Computed values

Ni1 Si1 (110) surface in Pmmn, #59, 11.0 Å thick film by PBEsol -> γ_surf 1.14 J/m2
Al1 Re2 in I4/mmm, #139, Al_Re[0], Al-rich limit, 27-atom supercell by SevenNet-l3i5 (machine-learned potential) -> formation energy E_f -0.39 eV
Mg1 O2 Zn1 in Pmc2_1, #26, Cu_Zn, substitution level 1/8 by HSEsol (remark: doubtful) -> theoretical largest Eg near the Fermi energy 2.996 eV [measured: Mg0.5Zn0.5O (alloy): band gap = 4.5 eV (film, metastable solid solution)]
Cs1 F6 Ni1 Rb1 in F-43m, #216, Ba_Rb, substitution level 1/4 by PBE -> net spin magnetization integrated over the cell 1 Bohr magnetons, largest atomic spin magnetic moment 0.201 Bohr magnetons
delta-CsPbI3 (010) surface in Pnma, #62, 9.5 Å thick film by PBEsol -> VBM depth below vacuum 5.67 eV [measured: CsPbI3 (orthorhombic perovskite, Pnma): ionisation energy = 6.25 eV (film, UPS with fitted band onset)]
K2PdCl4 in P4/mmm, neutral Pd vacancy, under +0.75% of biaxial strain in the (001) plane, 28-atom cell by vdW-DF-cx -> net spin magnetization integrated over the cell 2 Bohr magnetons, largest atomic spin magnetic moment 0.317 Bohr magnetons
rutile NiF2 in P42/mnm, neutral F interstitial, 24-atom cell by PBEsol -> maximum host-atom displacement Δr_max 0.531 Å
Ge2 Sb4 Se1 Te7 in Cm, #8, sheet, 1L nanosheet by HSE06 -> theoretical band gap Eg 0.72 eV
Ge1 N4 Si2 in P2_1/m, #11, V_Si[0] (site 2 of 2), pure-element reservoirs, 28-atom supercell by SevenNet-0 (machine-learned potential) -> formation energy E_f 11.02 eV
Al2 N5 Sc3 in R-3m, #166 by PBE -> theoretical band gap Eg 0.44 eV
Al1 B3 N2 P2 in P2_1/m, #11 by PBE+D3(BJ) -> formation enthalpy -0.29 eV per atom
Li2TaNbO6 in R3, neutral Nb-on-Li antisite (site 1 of 2), 40-atom cell, from the pure elements by PET-OMat-S+D3(BJ) (machine-learned potential) -> formation energy E_f 2.67 eV